r2SCAN meta-GGA run on ZrCoGe [P4/nmm] (remark: without LO-TO splitting) finished: highest Γ-point phonon frequency = 293 cm-1
GGA-PBEsol run on Cd2ScPd2 [C2/m] finished: V/N = 17.4 Å3/atom
DFT-LDA run on α-copper indium diselenide finished: E_f = -0.40 eV atom⁻¹ [measured: formation enthalpy = -200 kJ/mol]
PBEsol+SOC run on Sr2Cr3As2O2 [I-4m2] finished: total magnetic moment per atom = 0.36 Bohr magnetons per atom
GGA-PBEsol run on YAg [Cmcm] finished: E_f = -0.32 eV atom⁻¹ [measured: YAg (Pm-3m): formation enthalpy = -53.6 kJ/mol]
r2SCAN+D4 run on BaSrAl3GaO8 [P3] finished: low-frequency dielectric constant = 11.5
HSE06 hybrid DFT run on Ru2PtPd [P4/mmm] finished: E_f = 0.23 eV atom⁻¹
r2SCAN+D4 run on K2SCl4Br2 [I4/m] (remark: doubtful: it includes the strain energy of another functional's geometry) finished: E_f = -1.17 eV atom⁻¹